DFT results

## SrBi2SiO6 (space group #14)
DFT-r2SCAN results
V/N: 15.2 Å^3/atom

## Hf6Ge (space group #176)
DFT-r2SCAN results
V/N: 20.9 Å^3/atom

## YCrS3 (space group #62)
DFT-r2SCAN results
V/N: 19.1 Å^3/atom

## SrAg5Bi3 (space group #183)
DFT-r2SCAN results
V/N: 25.4 Å^3/atom

## LaAuS (space group #166)
r2SCAN+rVV10 results
V/N: 25.6 Å^3/atom

## CaAl2Te4 (space group #125)
r2SCAN+rVV10 results
V/N: 31.3 Å^3/atom

## Y2RuO5 (space group #62)
DFT-r2SCAN results
V/N: 12.9 Å^3/atom

## Zr2TaTc4C3 (space group #139)
DFT-r2SCAN results
V/N: 13.2 Å^3/atom

## Ba6AuScHf2Ti2O18 (space group #139)
DFT-r2SCAN results
V/N: 13.7 Å^3/atom

## metaboric acid (space group #45)
r2SCAN+rVV10 results
V/N: 6.8 Å^3/atom
measured: HBO2 (P21/c): volume = 8.87 Å³/atom (diffraction)

## MnSc2In2Al3O12 (space group #187)
DFT-r2SCAN results
V/N: 10.8 Å^3/atom

## Zn2TiMoN4 (space group #160)
DFT-r2SCAN results
V/N: 10.5 Å^3/atom

## YRhSe3 (space group #62), no spin
r2SCAN+rVV10 results
V/N: 20.6 Å^3/atom

## Ba2Ca3O5 (space group #12)
DFT-r2SCAN results
V/N: 16.5 Å^3/atom

## Sr5Sn2Ge (space group #140)
DFT-r2SCAN results
V/N: 36.5 Å^3/atom

## Fe2VS4 (space group P-3m1)
DFT-r2SCAN results
V/N: 19.7 Å^3/atom

## AlSnTaO6 (space group #150)
r2SCAN+rVV10 results
V/N: 10.7 Å^3/atom

## YGe3N3 (space group #1)
DFT-r2SCAN results
V/N: 15.7 Å^3/atom

## Ag3Al (space group #139), no spin
DFT-r2SCAN results
V/N: 16.6 Å^3/atom

## LaZnS3 (space group #14), no spin
r2SCAN+rVV10 results
V/N: 21.1 Å^3/atom

## Mo4Ir5Ge (space group #11)
DFT-r2SCAN results
V/N: 14.7 Å^3/atom

## Bi2InTe3 (space group #156)
r2SCAN+rVV10 results
V/N: 34.6 Å^3/atom

## InBH4 (space group Cmcm)
DFT-r2SCAN results
V/N: 12.2 Å^3/atom

## SrTiO2(TeO3) (space group P21/c)
DFT-r2SCAN results
V/N: 13.3 Å^3/atom

## SrMgOS (space group Cmcm)
DFT-r2SCAN results
V/N: 18.4 Å^3/atom

## DyZr3N2 (space group #164)
DFT-r2SCAN results
V/N: 16.9 Å^3/atom

## GeSiSe4 (space group #23)
r2SCAN+rVV10 results
V/N: 28.5 Å^3/atom

## Co2GeAs (space group #187)
DFT-r2SCAN results
V/N: 13.7 Å^3/atom

## Ti2NbAl2 (space group #44)
DFT-r2SCAN results
V/N: 16.6 Å^3/atom

## GeRu2O5 (space group #14)
DFT-r2SCAN results
V/N: 10.3 Å^3/atom

## VMn3Al2 (space group P-3m1)
DFT-r2SCAN results
V/N: 14.1 Å^3/atom

## AuGeN (space group #160)
DFT-r2SCAN results
V/N: 14.6 Å^3/atom